Computed values

| formula | symmetry | system | theory | remark | result | expt. |
|---|---|---|---|---|---|---|
| VTi2Si3C6 | P3m1 | uniaxial strain ∥ [11-20]: +1% | PBEsol | - | reflectance at 589 nm 42.54 %; refractive index at 589 nm 4.235; extinction coefficient at 589 nm 1.441; refractive index at 193 nm 1.954; extinction coefficient at 193 nm 1.705 | - |
| AuAgCu2In2 | P3m1 | - | HSE06 | - | density of states within about 0.2 eV of the Fermi level 0.178 states/eV per atom | - |
| Sc2CI2 | R-3m | initially R-3m | SCAN+rVV10 | - | volume 23.3 Å³ per atom | - |
| Xe | P63/mmc | - | HISS+SOC | - | theoretical smallest direct gap 7.386 eV | Xe (Fm-3m): optical gap = 8.36 eV (n=1 exciton in VUV absorption) |
| ScRhGa | Pnma | - | r²SCAN | - | formation energy -0.94 eV per atom | - |
| Ni2CoTaO6 | R3 | - | AM05 | - | density of states within about 0.2 eV of the Fermi level 0.719 states/eV per atom; spin polarisation near the Fermi level -79.66 %; largest spin moment on one atom 2.664 μB | - |
| Ba2MgS2Br2 | I4/mmm | +3.6% (001) biaxial strain, out-of-plane dimension fixed | MS-PBEl | - | energy relative to the unstrained cell 19.79 meV/atom; mean in-plane stress, positive in tension 2.750 GPa | - |
| Ca4Ga6O12S | I-43m | - | SevenNet-l3i5+D3(BJ) (machine-learned potential) | - | longitudinal speed of sound in a polycrystal 5.848 km/s; transverse speed of sound in a polycrystal 2.565 km/s; elastic Debye temperature 333.7 K | - |
| ScHSSe | Cmc21 | - | MN15-L | - | onset of strong absorption (10 per μm) 2.848 eV; reflectance at 589 nm 19.47 %; refractive index at 589 nm 2.580; extinction coefficient at 589 nm 0.002; refractive index at 193 nm 1.724; extinction coefficient at 193 nm 1.274 | - |
| RbLiH2Br2Cl2 | C2 | uniaxial strain ∥ [010]: -2.4% | LDA | - | mean electron effective mass 0.38 electron masses | - |
| BaAg4Sn | F-43m | - | PET-OMat-S (machine-learned potential) | - | bulk modulus 53 GPa | - |
| MnBPb | P21/m | - | LDA | - | density of states within about 0.2 eV of the Fermi level 0.792 states/eV per atom; spin polarisation near the Fermi level -30.35 %; largest spin moment on one atom 3.020 μB | - |
| Au3Ag | Pmm2 | - | HISS | - | volume 17.5 Å³ per atom | - |
| Ti7Co | Pm-3 | - | EAM (force field) | - | bulk modulus 101 GPa | - |
| Bi8O8Te3S | P4/mmm | +4.5% shear strain between [110] and [001] | r²SCAN | - | mean distance to the nearest neighbour 2.497 Å; shortest distance from O to its first shell of neighbours 2.277 Å; longest distance from O to its first shell of neighbours 2.394 Å | - |
| AuAlSe2 | R3m | - | r²SCAN | - | density 6.141 g/cm³; mean distance to the nearest neighbour 2.438 Å; lattice constant a 4.225 Å; lattice constant c 20.04 Å; mean distance from the Au site to its 4 nearest neighbours 2.646 Å | - |
| Mg2ZrGeO6 | R3 | - | AM05 | - | volume 10.7 Å³ per atom | - |
| Ti3PtS8 | P-3m1 | - | rev-vdW-DF2 | - | volume 18.9 Å³ per atom | - |
| LiAgGeN2 | P-4m2 | - | SevenNet-l3i5 (machine-learned potential) | - | formation energy 0.17 eV per atom | - |
| Cu3VSe2Te2 | Cmm2 | Cmm2 order | HSE06 | - | theoretical band gap 1.37 eV | - |
| Cd2Zn2SSe3 | P3m1 | - | PBEsol | doubtful | static dielectric constant 10.4 | - |
| Hf2Zr2NbS10 | P3m1 | +1% (0001) biaxial strain, out-of-plane dimension fixed | r2SCAN+D3(BJ) | - | mean distance to the nearest neighbour 2.542 Å; shortest distance from Zr to its first shell of neighbours 2.554 Å; longest distance from Zr to its first shell of neighbours 2.555 Å | - |
| CoNiFe6 | Cmmm | - | r2SCAN+rVV10 | - | net magnetic moment 2.34 μB per atom | - |
| PdCo2Pt5Ni2 | P2/m | under uniaxial strain of +2% in the [100] direction, other dimensions fixed | EAM (force field) | - | energy relative to the unstrained cell 5.552 meV/atom; uniaxial stress, positive in tension 6.639 GPa | - |